Computed values

orthorhombic NdNiAl<sub>2</sub> (Cmcm) | r²SCAN | shear modulus: 53 GPa | E-modulus: 132 GPa
La3TlO (Pm-3m) | r2SCAN+rVV10 | enthalpy of formation: -1.57 eV per atom
orthorhombic KVMoO<sub>6</sub> (Pnma) | r²SCAN | bulk modulus: 42 GPa
tetragonal TaNb<sub>8</sub> (110) (I4/mmm) | r²SCAN (remark: on (110), next to Nb) | r2SCAN activation energy for dissociation of adsorbed H<sub>2</sub>O: 0.16 eV | dissociative chemisorption energy of H<sub>2</sub>O with fragments on neighbouring sites at the r²SCAN level: -3.14 eV | transition-state energy E<sub>TS</sub> for dissociative adsorption of H<sub>2</sub>O (r²SCAN): -0.508 eV
rhombohedral La<sub>2</sub>SnSb (R-3m) | r²SCAN | enthalpy of formation: -1.10 eV per atom
rhombohedral BaLaMgRuO<sub>6</sub> (R3), neutral V<sub>O</sub>, under oxygen-rich conditions | r²SCAN | E<sub>form</sub>: 3.86 eV
GdInO3 (P63cm) | r²SCAN | enthalpy of formation: -2.80 eV per atom
tetragonal PtCrSbO<sub>6</sub> (P4<sub>2</sub>nm) | r2SCAN+U | density ρ: 7.91 g/cm^3 | formation energy ΔE<sub>cp</sub> relative to the most competing phases: 0 meV atom⁻¹
tetragonal AgVN<sub>2</sub> (I-42d) | HSE06 | calculated smallest direct gap: 1.81 eV
orthorhombic Sc<sub>3</sub>Cu<sub>4</sub>Ge<sub>4</sub> (121) (Immm) | r²SCAN | surface energy σ: 1.31 J/m²
orthorhombic Ca<sub>4</sub>CrN<sub>4</sub> (001) (Pnma), ISPIN = 1 | r²SCAN | surface energy σ: 0.88 J/m²
MgBeSn2P4 (I-4), Lu on Sn's site | the study of a defect (r2SCAN, against HSE06's band edges) | E<sub>f</sub>(defect) at E<sub>F</sub> = (E<sub>V</sub> + E<sub>C</sub>)/2 for the most favorable chemical potentials: 1.86 eV | E<sub>form</sub> (lowest-energy defect site, midgap E<sub>F</sub>, growth conditions favouring the defect): 1.86 eV
Ti3GaC (Pm-3m) | PBEsol | density ρ: 5.36 g/cm^3 | formation energy ΔE<sub>cp</sub> relative to the most competing phases: 39 meV atom⁻¹ | D(E<sub>F</sub>): 0.59 per eV per atom
orthorhombic GdNi<sub>2</sub>Cd (Pmma) | r²SCAN (remark: the magnetic order is undecided) | largest atomic magnetic moment: 7.04 Bohr magnetons | magnetisation μ<sub>0M</sub>: 1.18 T | absolute value of the spin polarization at E<sub>F</sub>: 18 % | energetic preference for ferromagnetism over the lowest-lying alternative ordering: 1 meV per magnetic atom
half-Heusler VFeSb (100) | r²SCAN | E<sub>vac</sub> − E<sub>F</sub>: 3.60 eV
tetragonal PbCd<sub>16</sub>Zn<sub>15</sub>Se<sub>32</sub> (I-4m2), light: sun, lifetime: 1, gap: HSE06, bands: semilocal | AMSET (on r2SCAN's bands) | electron mobility in the cell: 238.2 cm²/(V s) | hole mobility μ<sub>p</sub> in the solar cell: 2.9 cm²/(V s)
hexagonal Zr<sub>2</sub>GeTe (P6<sub>3</sub>/mmc) | r²SCAN | shear modulus: 58 GPa | E-modulus: 146 GPa
monoclinic Mg<sub>15</sub>ZnNb<sub>32</sub>O<sub>96</sub> (C2) | HSE06 | calculated band gap in the presence of spin-orbit coupling: 5.19 eV
orthorhombic SrPbO<sub>3</sub> | PBEsol | V/N: 14.7 Å³/atom; vs experiment: volume 14.54 Å³/atom (diffraction)
As4Se3 (R-3m) | r2SCAN+rVV10 | V/N: 22.9 Å³/atom
cubic MnIr<sub>7</sub> (211) (Fm-3m) | r²SCAN | surface energy σ: 2.88 J/m²
orthorhombic Gd<sub>3</sub>Pd<sub>4</sub>Si<sub>4</sub> (Immm) | r2SCAN+rVV10 | V/N: 17.9 Å³/atom
TaNbC2 (R-3m) | PBEsol | density ρ: 11.26 g/cm^3 | formation energy ΔE<sub>cp</sub> relative to the most competing phases: 15 meV atom⁻¹ | D(E<sub>F</sub>): 0.34 per eV per atom
monoclinic Bi<sub>4</sub>O<sub>3</sub>(BO<sub>3</sub>)<sub>2</sub> (P2<sub>1</sub>/c) | r2SCAN+rVV10 | shear modulus: 38 GPa | E-modulus: 99 GPa